Rb2P3N3 [Fmmm] by PET-OMat-S+D3(BJ) (machine-learned potential) (remark: doubtful: it relaxed to a cell whose proportions differ from the given one's by over 8%) → largest normal-mode wavenumber at the simulation cell's Brillouin-zone center 1348 cm-1, formation energy referenced to the I4/mcm phases of RbN3 and RbP3 132.2 meV/atom
Mo2CSi [Pmm2] by PBEsol → isotropic Poisson ratio (VRH) 0.336, polycrystalline longitudinal sound velocity 6.969 km s⁻¹, aggregate shear-wave velocity VS 3.462 km s⁻¹, Debye temperature from elastic wave velocities 496.8 K
Ba2AgAs [Fm-3m] by BEEF-vdW → lowest ω_opt(Γ) (< 0 if imaginary) 73.40 cm-1
CS14 [R-3m], at 3 GPa by HSE06+D3 → computed lowest direct band-gap energy E_dir 3.409 eV
Sr4SiGeO8 [F222], +2.25% shear strain between [100] and [001] by B3LYP → computed bandgap 5.5 eV
Si5C2Ge2Sn [R3m] by PBEsol → computed bandgap 0.0 eV
RuB [P-6m2], +1% biaxial strain in the (10-10) plane by SCAN → computed bandgap 0.0 eV
RbNaCdTe2 [I-4m2] by SevenNet-0+D3(BJ) (machine-learned potential) → elastic stiffness constant C44 6.20 GPa, isotropic Poisson ratio (VRH) 0.310, polycrystalline longitudinal sound velocity 2.480 km s⁻¹, aggregate shear-wave velocity VS 1.302 km s⁻¹, Debye temperature from elastic wave velocities 135.2 K
Li2CdSnBr6 [R3], -1.5% biaxial strain in the (10-10) plane by r2SCAN → cell volume per atom 27 Å³ per atom
CaZnP [C2/m] by PBEsol → bulk modulus 63 GPa
Mg3ZnS2Se2 [R3m] by PBEsol → ΔEf -1.1 eV atom⁻¹
ScZrRuCo [P4mm], +2.4% biaxial strain in the (100) plane, other dimensions held by PBEsol (remark: without LO-TO splitting) → maximum zone-center phonon frequency (no LO-TO splitting) 284 cm-1
Zn4TaPN6 [Cm] by TASK → computed lowest direct band-gap energy E_dir 3.593 eV
InSc3Ag2 [P4/mmm] by PBEsol → lowest ω_opt(Γ) (< 0 if imaginary) 77.43 cm-1
Mg2CdO3 [P-3m1], +0.8% biaxial strain in the (10-10) plane by revM11 → computed lowest direct band-gap energy E_dir 9.553 eV
InB3N4 [P-43m] by PBEsol → cell volume per atom 8 Å³ per atom
Sr3Ca3As4P2 [P-62m] by r²SCAN+rVV10 → cell volume per atom 28 Å³ per atom
Zn5S4Te [I-4] by DSH → computed bandgap 3.4 eV
zinc-blende HgTe, at 1 GPa by PET-OMat-S (machine-learned potential) → cell volume per atom 36 Å³ per atom [experimental value: HgTe (F-43m) at ambient pressure: volume 33.50 Å³/atom (diffraction)]
LiZn2InO4 [I-42m] by r2SCAN → computed lowest direct band-gap energy E_dir 1.540 eV
MgSnF6 [Fm-3m] by PBEsol → lowest ω_opt(Γ) (< 0 if imaginary) -43.18 cm-1, ⟨ε∞⟩ 1.970, mean long-wavelength refractive index 1.403, refractive index difference ne − no 0.000
MgZnSSe [R3m], +1.5% biaxial strain in the (10-10) plane by LDA → computed lowest direct band-gap energy E_dir 1.337 eV
HgTeSeS [C2/m] by r²SCAN+D4 → me* 0.28 m_0
Cd2HgZnS4 [P3m1] by HISS → me* 0.17 m_0